Calculated properties

Calculations on the (010) facet of SnPbSTe (space group P2_1/m, #11) (8.6 Å thin film) with GW (G0W0 from r²SCAN) yield a calculated min. direct gap of 1.996 eV. Calculations on SnPd3Ni3Sr2 (space group P1, #1) with r²SCAN yield a density of states N(E) averaged over approximately E_F ± 0.4 eV of 0.696 states/eV per atom, a VRH shear modulus G of 28.46 GPa, a Young's modulus E in the Hill approximation of 77.28 GPa, an energy of mixing ΔE_mix (reference states: Sr2Pd6Sn and Sr2Ni6Sn, both in space group C2/m) of 15.39 meV atom⁻¹, a polycrystalline Poisson's ratio ν (Hill average) of 0.358 and a longitudinal sound velocity v_l (polycrystalline) of 4.043 km s⁻¹. With MACE-MPA-0 (machine-learned potential), we obtain for Pt3Ni3CoFe (space group C2/m, #12) a VRH shear modulus G of 97.90 GPa, a Young's modulus E in the Hill approximation of 256.1 GPa, a highest phonon frequency at q = 0 for the cell used in the calculation of 250.6 cm⁻¹, a polycrystalline Poisson's ratio ν (Hill average) of 0.308, a longitudinal sound velocity v_l (polycrystalline) of 5.043 km s⁻¹ and a transverse wave speed c_T in a polycrystalline solid of 2.656 km s⁻¹. With r²SCAN, we obtain for Y5LaSb4As2 (space group P1, #1) a calculated band-gap energy of 0.0 eV. With MACE-MPA-0 (machine-learned potential), we obtain for Ni5Fe2 (space group R-3m, #166) a K_0 of 188 GPa. Calculations on ZnCu2Au (space group I-4m2, #119) with MACE-MPA-0 (machine-learned potential) yield a K_0 of 126 GPa. With PET-OMat-S (machine-learned potential), we obtain for neutral antisite chlorine on the technetium sublattice in TcF2Cl2 (space group Cmmm, #65) (relative to the pure elements, supercell of 30 atoms) (remark: doubtful: it includes the strain energy of another functional's geometry) an E_form of 5.4 eV. Calculations on a neutral Zr vacancy (13-fold site) in Zr4PdAg (space group P4/mmm) (24-atom cell) with HSE yield a density of states N(E) averaged over approximately E_F ± 0.4 eV of 0.596 states/eV per atom. With GGA-PBEsol, we obtain for a neutral O vacancy (next to 3 Mn) in ZnMn3O7 (space group R-3) (44-atom cell) (remark: not the ground state; doubtful) a calculated largest E_g near the Fermi energy of 0.308 eV. Calculations on a neutral hafnium-site vacancy (12-fold site) in Ni4Hf3Si4 (space group Immm, #71) (relative to the pure elements, supercell of 33 atoms) with PET-OMat-S (machine-learned potential) yield an E_form of 3.7 eV. Calculations on a sheet of In2SiS2Se (space group P-1) (1 layer) with rVV10 yield a formation enthalpy of -0.4 eV/atom. Calculations on a neutral Nb vacancy in NbMn4In (space group F-43m) (24-atom cell, from the pure elements) with GGA-PBEsol yield an E_form of 4.2 eV. Calculations on MgTe (space group R-3m, #166) with rVV10 yield a formation enthalpy of -0.8 eV/atom. In experiments on MgTe (P63mc), the formation enthalpy is -208 kJ/mol (powder, tabulated experimental enthalpy). Calculations on sodium on the calcium site (14-fold site) in Ca5As3 (space group P6_3/mcm, #193) (1/20 substitution) with r²SCAN yield a substitutional energy of 0.7 eV. With r²SCAN, we obtain for SnMoW (space group I4/mmm, #139) a mean atomic volume of 19 Å^3/atom. With r²SCAN, we obtain for ruthenium on the cobalt site in CoMnGe (space group P6_3/mmc, #194) (1/12 substitution) a density of states N(E) averaged over approximately E_F ± 0.4 eV of 0.474 states/eV per atom, a spin polarisation near the Fermi level of -5.13 %, a total spin moment m_s of the cell of 51.23 Bohr magnetons and a highest spin magnetic moment among all atomic sites of 3.675 Bohr magnetons.